We ran DFT (PBEsol) on argyrodite Li6PO5Br (+1.5% biaxial strain in the (001) plane) and found that its strain energy is 1.339 meV/atom and its average in-plane stress (σxx + σyy)/2 (tensile > 0) is 1.624 GPa.
When C10H7F2N3O (P-1, #2) (at 0.5 GPa) is calculated with HSE06+D3, the calculated bandgap energy is 4.31 eV.
When Au (Fm-3m) (-1.2% uniaxial strain along [110]) is calculated with r2SCAN meta-GGA, the electronic density of states near the Fermi level (within about 0.2 eV) is 0.271 states/eV per atom and the average vF is 14.24 10⁵ m/s.
When LaInSeTe (R3m, #160) is calculated with r2SCAN meta-GGA, the Debye temperature ΘD from the average sound velocity is 173.4 K.
We ran TASK on Cu3BrI2 (Imm2) and found that its directionally averaged hole effective mass (harmonic mean) is 0.653 m_e.
We ran PET-OMAD-S+D3(BJ) (machine-learned potential) on HgS (Pnma) (remark: doubtful: it relaxed to a cell whose proportions differ from the given one's by over 8%) and found that its atomic volume is 21.9 Å³/atom. In the lab, HgS (F-43m) shows a volume of 25.05 Å³/atom (diffraction).
We ran WC on Pt2Al3 (P-3m1, #164) and found that its calculated bandgap energy is 0.00 eV.
We ran DFT (PBEsol) on KErO2 (R-3m, #166) (-0.8% uniaxial strain along [0001]) (remark: doubtful: the run may have ended in a false, metastable or unconverged electronic or spin state) and found that its electronic density of states near the Fermi level (within about 0.2 eV) is 1.730 states/eV per atom, its average vF is 0.265 10⁵ m/s and its spin polarization around the Fermi energy is -100 %.
We ran PET-OMat-S (machine-learned potential) on CoAgInBi (Pmn21, #31) and found that its E_f is 0.20 eV per atom.
We ran HISS on Ni3RhPt2 (P3m1, #156) and found that its calculated bandgap energy is 0.00 eV.
We ran SevenNet-l3i5 (machine-learned potential) on Cd5HgS3Se3 (P3m1) (remark: without LO-TO splitting) and found that its top zone-centre optical mode is 258 cm⁻¹.
We ran PET-OMat-S (machine-learned potential) on Ca2FeRu3Si2P2 (Cm, #8) and found that its E_f is -0.79 eV per atom.
We ran rSCAN on Cs2TlRhCl6 (Fm-3m) and found that its directionally averaged hole effective mass (harmonic mean) is 3.754 m_e.
We ran PET-MAD-S 1.6 (machine-learned potential) on Hg4SiGe3 (Pmm2) and found that its E_f is 0.23 eV per atom.
We ran HSE06+D3(BJ) on VNb2Pt2S10 (P-3m1, #164) and found that its maximum atom-resolved spin moment is 1.239 μ_B.
When Sr2Sc2O5 (P4/mmm, #123) (-3% uniaxial strain along [100], other dimensions held) is calculated with HSE06 hybrid DFT, the mean nearest-neighbor separation is 2.157 angstrom, the smallest first-neighbour distance of scandium is 1.959 angstrom and the longest Sc–X distance (X = first-shell neighbor) is 2.053 angstrom.